Calculated properties

Formula	Space group	System	Method	Theoretical electronic band gap [eV]	experimental value
BaPbTi$_2$O$_6$	I4mm, no. 107	-	DFT-PBEsol	1.91	-
Na$_2$La$_2$Si$_3$O$_{10}$	I4/mmm, no. 139	ε$_{biax}$ = -0.8% in the (001) plane	DFT-r2SCAN	3.18	-
MgZn$_2$Se$_3$	P3m1, no. 156	-	HSE06@PBE	2.69	-
high-temperature clinoenstatite (MgSiO3)	C2/c	-	HSE06@PBE	6.49	MgSiO3 (enstatite, Pbca): band gap = 8.8 eV (300 K, normal-incidence specular reflectance)
SnSi7	R3	-1.5% biaxial strain in the (11-20) plane	DFT (LDA)	0.00	-
LiMgPdCd	F$\bar{4}$3m, no. 216	-	LDA (VWN)	0.00	-
HAsSe$_3$	R$\bar{3}$, no. 148	-	DFT-r2SCAN	0.00	-
Zn2BiBr	R3m	-	HSEsol	0.00	-
HfV$_5$N$_6$	P$\bar{6}$m2, no. 187	-	DFT-r2SCAN	0.00	-
Pd$_4$Au$_3$Ag$_2$Sn$_3$	P$\bar{3}$m1, no. 164	-	DFT-r2SCAN	0.00	-
HfTi$_3$Si$_2$Ge$_2$	Pmm2, no. 25	-	DFT-PBE	0.00	-
Pb$_2$HfTiO$_6$	I4mm, no. 107	ε$_{biax}$ = -2% in the (100) plane	GLLB-SC	3.98	-
wurtzite ZnSe	-	ε$_{biax}$ = +2.4% in the (10$\bar{1}$0) plane	HSE06@PBE	1.86	unstrained ZnSe (wurtzite, P63mc): band gap = 2.8 eV (0 K, direct)
CdTeMoO$_6$	P$\bar{4}$2$_1$m, no. 113	ε$_{biax}$ = +2% in the (001) plane	HSE06@PBE	4.75	unstrained CdTeMoO6 (tetragonal, P-421m): band gap = 3.59 eV
Nb2AlC MAX phase	P63/mmc	-	LAK	0.00	band gap = 0 eV (a metal, no gap)
SnGe$_3$Si$_2$N$_8$	Pm, no. 6	-	HSE06@PBE	3.61	-